Computed values

C6H6BrN (P21/m), at a pressure of 6 GPa / r2SCAN+D3(BJ) / electron effective mass: 2.55 m_0
silver aluminum sulfide (P3m1), uniaxial strain ε = -1% along [11-20] / HSE06 / lattice parameter along the a axis: 3.517 Å / c: 6.865 Å / crystallographic density D_x: 4.523 g/cm³ / mean nearest-neighbour distance: 2.404 Å / smallest first-neighbour distance of sulfur: 2.369 Å / first-shell S bond distance (max.): 2.729 Å [measured: unstrained AgAlS2 (chalcopyrite, I-42d): density = 3.94 g/cm³; unstrained AgAlS2 (P3m1): a = 3.5, c = 6.84 Å (diffraction)]
Rb2CaBr2I2 (I4/mmm) / r2SCAN / shear modulus (VRH average): 7.30 GPa / polycrystalline Young's modulus (Hill): 18.90 GPa / c11: 36.78 GPa / c12: 6.53 GPa / c13: 6.25 GPa
NiAgB2Br8 (P-3m1) / vdW-DF-C09 (remark: doubtful: it includes the strain energy of another functional's geometry) / enthalpy of formation: -0.47 eV/atom
niobium carbide (P-6m2) / r2SCAN / enthalpy of formation: -0.26 eV/atom [measured: NbC (Fm-3m): formation enthalpy = -33.2 kcal/mol (298 K)]
CaIr2In2 (I4/mmm), uniaxial strain ε = +2% along [001] / vdW-DF-C09 / DOS near E_F (about ±0.2 eV): 0.472 states/eV per atom / energy relative to the unstrained structure: 2.058 meV per atom / stress along the uniaxial loading direction (positive for tension): 1.757 GPa
La3Cu2Sn4 (C2/m) / r2SCAN+rVV10 / DOS near E_F (about ±0.2 eV): 0.419 states/eV per atom
titanium disulfide (P63mc) / HSE06 / calculated direct band gap: 1.154 eV / harmonic average of the effective mass of holes over crystal directions: 0.254 m_0